Simulation summary

KZnSb [P-6m2] by HSE → theoretical band gap 1.12 eV
tetragonal Cs2CuInCl6 [P4/mmm] by r²SCAN+rVV10 → net moment 0.00 μB/atom
cubic AcTiO3 [Pm-3m] by r²SCAN → largest atomic moment 0.33 μB, magnetisation 0.00 T, size of the spin polarisation at Fermi level 0.0 %, lead of parallel spins over the best other order -8 meV per magnetic atom
Ca2MnTiO6 [P21/c] by r²SCAN+U → energy of formation -3.01 eV/atom
tetragonal NaAgO [I4/mmm] by HSE → theoretical band gap 2.42 eV
rhombohedral Na2BiAsO6 [R-3] by HSE → theoretical least direct gap 1.57 eV
pyrite iridium ditelluride by GGA-PBE → volume 23.3 Å³/atom; vs observed: IrTe2 (C2): volume 23.77 Å³/atom (100 K, diffraction)
monoclinic Na2MoTcO6 [P21/c] by r²SCAN+rVV10 → energy of formation -2.06 eV/atom
orthorhombic KCu2F5 [Cmmm] by r²SCAN → energy of formation -2.15 eV/atom
orthorhombic Ca2YF7 [Immm] by r²SCAN → volume 12.4 Å³/atom
cubic KCrTe2 [Fd-3m], transition: Curie by r²SCAN fit to orders, mean field → mean-field Curie temperature by the fit to orders 594 K
K2AgCuF6 [P4/mmm] by r²SCAN → energy of formation -2.22 eV/atom
BaAl2Se2S2 [C2] by the Bethe-Salpeter equation (on r²SCAN's bands) → binding energy of the lowest singlet exciton by the Bethe-Salpeter equation 0.360 eV, height of the first bright exciton above the lowest singlet 0.000 meV, separation of the lowest singlet from the first that isn't dark 0.000 meV, total oscillator strength of the first bright exciton 0.19 per nm³, best-polarised oscillator strength of the first bright exciton 0.6 per nm³
HfNb2O7 [R-3m] by GGA-PBE → energy of formation -2.90 eV/atom
C15 SrRh2 by r²SCAN → theoretical band gap 0.00 eV; vs observed: band gap 0 eV (C15, a metal, no gap)
tetragonal Mn2Ni2GeSe [P-4m2] by r²SCAN → density 7.02 g/cm³, energy above competing phases 206 meV/atom, cohesive energy 4.01 eV/atom, states at Fermi level 0.33 per eV per atom
trigonal Sr4Ag2C6Se5 [P321] by r²SCAN → energy of formation -1.09 eV/atom
monoclinic NaRuAsO6 [C2] by r²SCAN → largest atomic moment 0.93 μB, magnetisation 0.00 T, lead of parallel spins over the best other order -11 meV per magnetic atom
Pd3Se2S4 [C2/c] by r²SCAN → density 4.93 g/cm³, energy above competing phases 23 meV/atom, cohesive energy 3.56 eV/atom
Cs2BaF4 [Cmce] by r²SCAN+rVV10 → volume 26.0 Å³/atom
triclinic Ca3Mn4N7 [P1] by r²SCAN → theoretical band gap 0.14 eV
hexagonal Hf3Ti2Ir3Cu [P63/mcm] by r²SCAN → density 13.82 g/cm³, energy above competing phases 103 meV/atom, cohesive energy 6.67 eV/atom, states at Fermi level 0.69 per eV per atom
hexagonal NaCoSnO4 [P-6], spin polarization neglected by r²SCAN → theoretical least direct gap 1.85 eV
hexagonal BaRhO3 (barium rhodate) [P63/mmc] by GGA-PBE → energy of formation -1.65 eV/atom